Formula	Symmetry	System	experimental value	Method	Remark	Result
tetragonal HgZnPd₁₂Fe₂	I4/mmm	spins alternating (101) planes	-	SOGGA11	-	magnetic moment 0.00 μB per atom
monoclinic Pd₄ZrHf₃Ge₄	Pm	-0.5% biaxial strain in the (001) plane	-	PBE0	-	volume 16.7 Å³ per atom
monoclinic AlBr₂I	C2/m	-	-	rev-vdW-DF2	-	formation energy -1.24 eV per atom
monoclinic C₁₀F₈	P2₁/c	-	-	rVV10	doubtful	hole mass (harmonic mean over directions) 6.296 m_e
rhombohedral Al₄PtRh₃	R3̄m	-	-	r2SCAN	-	formation energy -1.11 eV per atom
C8H4As2	P21/c	at 4 GPa	-	optB88-vdW	-	hole mass (harmonic mean over directions) 0.449 m_e
tetragonal Ba₂Ca₂AsBiS	I4mm	on the lattice of Ba2Ca2SbBiS	-	HSE06	-	calculated smallest direct gap 1.106 eV; hole mass (harmonic mean over directions) 0.298 m_e
orthorhombic Cu₂La₂O₅	Pbam	+2.4% biaxial strain in the (001) plane, other dimensions held	-	BEEF-vdW	-	calculated band gap 0.00 eV
Zn4SbP3I4	Cm	-	-	PBEsol0	-	calculated band gap 1.19 eV
orthorhombic Mn₂STe	Pmc2₁	on the lattice of Mg2STe	-	r2SCAN	-	largest spin moment on one atom 4.500 μB
Heusler AlCu₂Ti	-	on the lattice of TiIr2Al	-	r2SCAN	-	density of states within about 0.2 eV of the Fermi level 0.414 states/eV per atom; mean Fermi velocity 5.209 10⁵ m/s
MnCo2Ge	Fm-3m	-2% biaxial strain in the (111) plane	-	r2SCAN	-	volume 11.2 Å³ per atom
trigonal NaKRbSb	P3̄m1	-	-	HSE06	-	elastic constant C33 22.94 GPa; elastic constant C44 8.02 GPa; Poisson's ratio (Hill average) 0.230; longitudinal speed of sound in a polycrystal 3.070 km/s; transverse speed of sound in a polycrystal 1.817 km/s; elastic Debye temperature 175.6 K
monoclinic lanthanum carbide (LaC₂)	C2/m	-	LaC2 (I4/mmm): volume = 16.95 Å³/atom (diffraction)	PBEsol	-	volume 15.2 Å³ per atom
KBrF6	R-3m	-	-	HSE06	-	formation energy -1.44 eV per atom
monoclinic PtVS₂Se₂	Pm	on the lattice of TaPtS2Se2	-	HSE06+D3(BJ)	-	largest spin moment on one atom 1.296 μB
CdHgSeTe	Pmm2	-	-	Stillinger-Weber (force field)	-	volume 30.8 Å³ per atom
monoclinic Zn₃LiKO₄	Cm	+1.5% biaxial strain in the (001) plane, other dimensions held	-	HSE06	-	calculated smallest direct gap 3.259 eV
monoclinic C₃H₆CrN₂O₆	P2₁/m	-2.25% biaxial strain in the (001) plane	-	SG4	doubtful	hole mass (harmonic mean over directions) 4.731 m_e
monoclinic GaCsSe₃	Cc	-	GaCsSe3 (monoclinic, one-dimensional chains with diselenide units, P21/c): band gap = 2.17 eV (powder, UV/vis diffuse reflectance)	HSE06	-	calculated smallest direct gap 2.896 eV
orthorhombic Sn₂Cu₂Ca	Cmcm	-	-	r2SCAN	-	density 6.293 g/cm³; mean distance to the nearest neighbour 2.729 Å; lattice constant a 6.292 Å; lattice constant b 6.196 Å; lattice constant c 10.95 Å; shortest distance from Sn to another atom 2.576 Å
Bi5SnS5	C2/m	-	-	PET-OMat-S (machine-learned potential)	-	lowest optical phonon at the zone centre (negative if imaginary) -97.59 cm⁻¹
rhombohedral ZrBaN₂	R3̄m	-	-	AM05	-	density of states within about 0.2 eV of the Fermi level 0.172 states/eV per atom; mean Fermi velocity 2.854 10⁵ m/s
Hg4ZnSeTe4	Cm	-	-	MS-PBEl	doubtful: it includes the strain energy of another functional's geometry	formation energy -0.26 eV per atom